First-principles data

Task: estimate the DFT-PBEsol result for orthorhombic Sr2HfTiO6 (Pmm2) (remark: without LO-TO splitting).
Answer: highest optical phonon frequency at Γ 777 cm^-1

Task: estimate the DFT-PBEsol result for Lu2O2S (P-3m1) (remark: without LO-TO splitting).
Answer: highest optical phonon frequency at Γ 479 cm^-1

Q: What does SevenNet-l3i5+D3(BJ) (machine-learned potential) give for a sheet of Ga2TeSe (-1% uniaxial strain in its plane, at right angles to a shortest lattice vector) (remark: without LO-TO splitting)?
A: The highest optical phonon frequency at Γ is 262 cm^-1.

Q: What does PET-OMat-S (machine-learned potential) give for trigonal Al2Cu (P-3m1) (+1.5% isotropic strain within the (11-20) plane) (remark: without LO-TO splitting)?
A: The highest optical phonon frequency at Γ is 324 cm^-1.

Task: estimate the PET-OMat-S (machine-learned potential) result for tetragonal Ce4MnFe3Si4 (P-4m2) (remark: without LO-TO splitting).
Answer: highest optical phonon frequency at Γ 381 cm^-1

Q: What does DFT (r2SCAN) give for Lu2YN3 (Immm) (remark: without LO-TO splitting)?
A: The highest optical phonon frequency at Γ is 521 cm^-1.

Task: estimate the DFT-PBE result for O3-NaScO2 (R-3m) (+2.4% uniaxial strain along [0001], other dimensions held) (remark: without LO-TO splitting).
Answer: highest optical phonon frequency at Γ 509 cm^-1

Q: What does MACE-MPA-0 (machine-learned potential) give for cubic Pb2ZrSnO6 (Fm-3m) (remark: without LO-TO splitting)?
A: The highest optical phonon frequency at Γ is 757 cm^-1.

Q: What does DFT-PBEsol give for tetragonal InGa2As2Sb (I-4m2) (remark: without LO-TO splitting)?
A: The highest optical phonon frequency at Γ is 237 cm^-1.

Task: estimate the PBE+D3(BJ) result for Cu2O (Pn-3m) (remark: without LO-TO splitting).
Answer: highest optical phonon frequency at Γ 644 cm^-1
In experiments on it, the highest zone-centre phonon is 605 cm⁻¹ (cuprite, single crystal, infrared reflectance with Kramers-Kronig transformation).

Q: What does MACE-MPA-0 (machine-learned potential) give for delta-WN (P-6m2) (+1.5% uniaxial strain along [11-20], other dimensions held) (remark: without LO-TO splitting)?
A: The highest optical phonon frequency at Γ is 554 cm^-1.

Q: What does PBEsol+D3(BJ) give for 2H-SnS2 (P-3m1) (+1% biaxial strain in the (0001) plane) (remark: without LO-TO splitting)?
A: The highest optical phonon frequency at Γ is 331 cm^-1.
When unstrained SnS2 (P-3m1) is measured, the highest zone-centre phonon is 339 cm⁻¹ (single crystal, room-temperature far-infrared reflectivity).

Q: What does DFT-PBEsol give for D019 Ti3Ga (P63/mmc) (+1.5% isotropic strain within the (0001) plane) (remark: without LO-TO splitting)?
A: The highest optical phonon frequency at Γ is 275 cm^-1.

Q: What does DFT-PBE give for trigonal Ag2CeAs2 (P-3m1) (-1.5% isotropic strain within the (10-10) plane) (remark: without LO-TO splitting)?
A: The highest optical phonon frequency at Γ is 173 cm^-1.

Task: estimate the PET-OMAD-S (machine-learned potential) result for ZrTiO4 (Cmmm) (+1.5% shear strain between [100] and [010]) (remark: without LO-TO splitting).
Answer: highest optical phonon frequency at Γ 772 cm^-1
Experimentally, unstrained ZrTiO4 (zirconium titanate, Zr/Ti disordered, Pbcn) has a highest zone-centre phonon of 790 cm⁻¹ (powder, Raman spectroscopy).

Task: estimate the MACE-MPA-0 (machine-learned potential) result for Ba3SrTi2O8 (Amm2) (remark: without LO-TO splitting).
Answer: highest optical phonon frequency at Γ 704 cm^-1

Task: estimate the DFT-PBEsol result for cubic TaNi3 (Fm-3m) (remark: without LO-TO splitting).
Answer: highest optical phonon frequency at Γ 243 cm^-1

Task: estimate the PET-OMat-S (machine-learned potential) result for rhombohedral Li2BiNbO6 (R3) (remark: without LO-TO splitting).
Answer: highest optical phonon frequency at Γ 731 cm^-1

Q: What does DFT (LDA) give for tetragonal InNaO (P4/mmm) (remark: without LO-TO splitting)?
A: The highest optical phonon frequency at Γ is 311 cm^-1.

Q: What does EAM (force field) give for rhombohedral TiTaW2Mo4 (R-3m) (remark: without LO-TO splitting)?
A: The highest optical phonon frequency at Γ is 271 cm^-1.

Task: estimate the vdW-DF result for trigonal Cd3S2Te (P3m1) (remark: without LO-TO splitting).
Answer: highest optical phonon frequency at Γ 264 cm^-1

Task: estimate the DFT-PBE result for B1 CaS (remark: without LO-TO splitting).
Answer: highest optical phonon frequency at Γ 215 cm^-1
In the lab, it shows a highest zone-centre phonon of 229 cm⁻¹ (single crystal, infrared reflection).

Task: estimate the PET-OMat-S (machine-learned potential) result for tetragonal La2AlFeO6 (P4/mmm) (remark: without LO-TO splitting).
Answer: highest optical phonon frequency at Γ 680 cm^-1

Task: estimate the optB88-vdW result for monoclinic HfSn3S7Se (Pm) (remark: without LO-TO splitting).
Answer: highest optical phonon frequency at Γ 330 cm^-1